At the r2SCAN meta-GGA level, MoIrAu (P21/m) (on the lattice of MoIrNi) shows a Debye temperature from elastic constants of 417.8 K. According to DFT-LDA, TiS (P6$_{3}$/mmc, hexagonal) has a Debye temperature from elastic constants of 658.6 K. At the DFT-LDA level, SrPb$_{2}$Te$_{3}$ (P$\bar{3}$m1, trigonal) shows a Debye temperature from elastic constants of 193.7 K. Measurements on Al2Cu (I4/mcm) find a Debye temperature of 402 K (single crystal, from elastic constants, pulse-echo-overlap elastic constants at 4.2 K). At the EAM (force field) level, Al$_{2}$Cu (I4/mmm, tetragonal) shows a Debye temperature from elastic constants of 540.8 K. According to HSE06 hybrid DFT, BaSrSTe (R3m, rhombohedral) has a Debye temperature from elastic constants of 227.6 K. According to r2SCAN meta-GGA, PtCu$_{5}$ (P2/m, monoclinic) has a Debye temperature from elastic constants of 334.2 K. At the GGA-PBEsol level, Na2Ta2Se3S (P3m1) shows a Debye temperature from elastic constants of 312.0 K. Experimentally, SrO (Fm-3m) has a Debye temperature of 446 K (rock salt, calorimetric, from very high temperature heat capacity). At the N12 level, NaCl-type SrO shows a Debye temperature from elastic constants of 438.6 K. At the r2SCAN meta-GGA level, Ru$_{3}$Pt$_{2}$Ni (C2/m, monoclinic) shows a Debye temperature from elastic constants of 441.2 K. According to GGA-PBEsol, Os$_{4}$O$_{5}$ (Cmcm, orthorhombic) has a Debye temperature from elastic constants of 352.3 K. According to r2SCAN meta-GGA, HfTi$_{2}$PdNi$_{3}$As$_{4}$ (Pm, monoclinic) has a Debye temperature from elastic constants of 374.8 K. Measurements on Ni3Al (Pm-3m) find a Debye temperature of 462 K (from elastic constants, from measured elastic moduli). At the SevenNet-0 (machine-learned potential) level, Ni$_{3}$Al (I4/mmm, tetragonal) shows a Debye temperature from elastic constants of 407.3 K. At the GGA-PBEsol level, La4SbAs2Te (P2/m) shows a Debye temperature from elastic constants of 252.3 K. At the GGA-PBEsol level, ScIrRu$_{2}$ (P4/mmm, tetragonal) shows a Debye temperature from elastic constants of 377.5 K. At the PET-OMat-S (machine-learned potential) level, Sc$_{2}$Hf$_{2}$Pd$_{9}$Pt$_{3}$ (Cm, monoclinic) shows a Debye temperature from elastic constants of 322.8 K. At the r2SCAN meta-GGA level, Ag$_{2}$AuGaF$_{6}$ (C2/m, monoclinic) shows a Debye temperature from elastic constants of 220.5 K. At the GGA-PBEsol level, Na$_{2}$AgCl (Cmcm, orthorhombic) shows a Debye temperature from elastic constants of 181.8 K. According to vdW-DF-C09, BaPbTe$_{2}$ (P4/mmm, tetragonal) has a Debye temperature from elastic constants of 153.2 K. At the GGA-PBEsol level, Ag2MgZrSeS3 (Pm) shows a Debye temperature from elastic constants of 243.9 K. According to GGA-PBEsol, Mg3Al2S6 (R3) has a Debye temperature from elastic constants of 339.8 K. At the HSEsol+SOC level, CaOF (C2/m, monoclinic) shows a Debye temperature from elastic constants of 541.1 K. According to HSE06 hybrid DFT, CdH$_{2}$F$_{4}$ (Fddd, orthorhombic) has a Debye temperature from elastic constants of 333.4 K. At the DFT-LDA level, SnFe$_{3}$ (Pm$\bar{3}$m, cubic) shows a Debye temperature from elastic constants of 386.0 K. According to HSE06 hybrid DFT, La$_{4}$GeAsTe$_{2}$ (P2/m, monoclinic) has a Debye temperature from elastic constants of 251.1 K.